We ran HSE06 on Nb₄N₂SnS (#187) (lattice fixed to that of Nb₄B₂SnS) and found that its calculated E_g is 0.00 eV. When Ba2V3O9 (P21) (+2.25% uniaxial strain along [001], other dimensions held) is calculated with r2SCAN, the net spin moment is 0.07 Bohr magnetons per atom. We ran r2SCAN on Ti₂Ag (#139) (ε_[100] = -2%, uniaxial) and found that its average volume per atom is 17.0 Å³/atom. We ran PBEsol on Cu2Al (P21/m) and found that its density of states within about 0.2 eV of the Fermi energy is 0.217 states/eV per atom. When Mg₃Nb₂O₈ (#12) (ε_[001] = -3%, uniaxial) is calculated with HSE06, the lowest optical-branch frequency at the BZ center (negative for an imaginary mode) is 126.2 cm⁻¹. We ran PET-OMAD-S (machine-learned potential) on BaSrAgBi (F-43m) (+1.5% biaxial strain in the (111) plane) and found that its average volume per atom is 34.1 Å³/atom. When TaSi (#141) is calculated with HSE06, the calculated E_g is 0.00 eV. We ran PBEsol on AgCu2InSe4 (I-42m) and found that its density of states within about 0.2 eV of the Fermi energy is 0.639 states/eV per atom, its Hill-averaged shear modulus G_H is 11.52 GPa, its E_VRH is 32.68 GPa, its single-crystal elastic constant C11 is 73.47 GPa, its single-crystal elastic constant C12 is 65.28 GPa and its single-crystal elastic constant C13 is 62.05 GPa. When CuNb₃O₈ (#15) is calculated with HSE06, the formation energy is -2.43 eV atom⁻¹. When TiSi2-type RuAl₂ is calculated with PET-MAD-S 1.6 (machine-learned potential), the average volume per atom is 13.8 Å³/atom. When ordered Cd₀.₅Zn₀.₅PbSb₂ (#82) is calculated with r2SCAN, the average volume per atom is 34.8 Å³/atom. When FrRbKNaOBr₂ (#44) is calculated with PBEsol, the bulk modulus K is 16 GPa. We ran PBEsol on La₂OCl (#166) (remark: without LO-TO splitting) and found that its highest optical phonon frequency at Γ is 334 cm⁻¹. When 27R-silicon carbide (ε_[0001] = +2%, uniaxial) is calculated with PBEsol, the lowest optical-branch frequency at the BZ center (negative for an imaginary mode) is 97.43 cm⁻¹, the average ε_∞ is 7.251, the mean long-wavelength refractive index is 2.693 and the linear birefringence (e-ray index minus o-ray index) is 0.086. Experimentally, unstrained SiC (6-layer polytype, P63mc) has a size of the birefringence of 0.043 (at 589 nm, Thibault's sodium-light value). Experimentally, unstrained SiC (moissanite) has a refractive index of 2.65 (single crystal, synthetic gemstone). Experimentally, unstrained SiC (phase not stated) has an electronic permittivity of 6.52 (300 K). We ran HSE06 on Ti₆InSi (#187) and found that its formation energy is -0.29 eV atom⁻¹. When CdGa2HfO6 (P-3m1) is calculated with r2SCAN (remark: doubtful: it includes the strain energy of another functional's geometry), the formation energy is -2.36 eV atom⁻¹. When Mg₅Y (#65) is calculated with r2SCAN, the average volume per atom is 24.4 Å³/atom. We ran SG4 on La₃Zn₂Si (#123) and found that its formation energy is -0.37 eV atom⁻¹. When TiCoAl (#107) is calculated with MS1, the average volume per atom is 13.5 Å³/atom. When BaSrMgB₂O₆ (#8) is calculated with r2SCAN+D3(BJ), the directionally averaged hole effective mass (harmonic mean) is 1.381 m₀. When Al₅Sb₃Se₃ (#25) is calculated with PBEsol, the transverse acoustic velocity v_T in polycrystalline form is 2.160 km s⁻¹ and the θ_D from elastic constants is 235.8 K. We ran PBEsol on bismuth antimonide (#160) and found that its average volume per atom is 32.2 Å³/atom. When 4H-ZnS (P63mc) (+1.2% uniaxial strain along [11-20]) is calculated with vdW-DF3-opt2, the average volume per atom is 19.7 Å³/atom. As measured, unstrained ZnS (4-layer polytype, P63mc) has a volume of 19.81 Å³/atom (diffraction). When FrAu₂CuSe₂ (#12) (ε_[010] = +2%, uniaxial) is calculated with HSE06, the calculated E_g is 2.16 eV. When SnSi₃CGe₃ (#160) is calculated with r2SCAN+SOC, the formation energy is 0.19 eV atom⁻¹. We ran MS-B86bl on LiAg₃TiS₄ (#215) and found that its calculated E_g is 1.71 eV. We ran PBEsol+U on GdIr₃Pt₂ (#65) and found that its density of states within about 0.4 eV of the Fermi energy is 0.794 states/eV per atom, its spin polarization P close to the Fermi level is 1.24 % and its largest local magnetic moment (spin contribution) is 6.887 μ_B. We ran rVV10 on ordered ZrS₀.₂₅Se₁.₇₅ (#156) and found that its formation energy is -1.36 eV atom⁻¹. When Heusler CrFe₂Ga is calculated with AM05, the density of states within about 0.2 eV of the Fermi energy is 1.131 states/eV per atom, the mean magnitude of the group velocity on the Fermi surface is 1.179 10⁵ m/s, the spin polarization P close to the Fermi level is 78.60 % and the largest local magnetic moment (spin contribution) is 1.157 μ_B. We ran LDA on ordered Ga₀.₂₅Al₀.₇₅Sb₀.₂₅As₀.₇₅ (#25) and found that its average volume per atom is 23.7 Å³/atom. We ran PBEsol on Pb₂Sn₂ZnTe₅ (#156) and found that its bulk modulus K is 40 GPa. We ran mBJ on Mg3Zn2Se2Te3 (Imm2) and found that its calculated E_g is 2.82 eV.